[RS-DDH] BaLaNO [Cm]: calculated band gap = 2.2 eV
[vdW-DF2] K2HgSiSe4 [I-42m]: calculated band gap = 1.3 eV
[WC] Ti3Au [P4/mmm]: calculated band gap = 0.0 eV [expt.: Ti3Au (A15, Pm-3n): band gap = 0 eV (a metal, no gap)]
[DFT-PBEsol] CsMg2Zn2As3 [Pmmm]: calculated band gap = 0.7 eV
[DFT-r2SCAN] ordered K0.5Na0.5CuTe [C2/m]: calculated band gap = 1.1 eV
[DFT-PBEsol] HfZr2Pt3Ni3Zn3 [Imm2]: calculated band gap = 0.0 eV
[DFT-HSE06] Ba2V3O9 [P21], +1.5% uniaxial strain along [001]: calculated band gap = 2.8 eV
[SG4] ordered In0.5Al0.5P0.5Sb0.5 [P-4m2] (remark: doubtful: the gap is so narrow that the bands may be crossed or inverted): calculated band gap = 0.1 eV
[sX-LDA] ordered Ga0.25Al0.75N [P-4m2], -3.6% biaxial strain in the (001) plane, other dimensions held: calculated band gap = 4.1 eV [expt.: Ga0.25Al0.75N (alloy, P63mc): band gap = 5.2 eV (film, doped, 295 K, photoluminescence)]
[LAK] AgNiP [F-43m], on the lattice of CuNiP: calculated band gap = 0.0 eV
[HISS] ordered In0.25Ga0.75As [Pmm2], -1% biaxial strain in the (010) plane: calculated band gap = 1.5 eV [expt.: In0.25Ga0.75As (alloy, F-43m): band gap = 1.18 eV (film, strained on GaAs, optical measurement)]
[HSE03+SOC] PdCd [P4/mmm]: calculated band gap = 0.0 eV
[AM05] Ag2SrO2 [C2/c]: calculated band gap = 1.7 eV
[GW (G₀W₀@HSE06)] GaBP2 [P-4m2], +1.6% uniaxial strain along [100]: calculated band gap = 1.6 eV
[HISS] RhPt [P4/mmm]: calculated band gap = 0.0 eV
[RS-DDH] Sc2InGaO6 [P-3m1], -3% uniaxial strain along [0001]: calculated band gap = 4.1 eV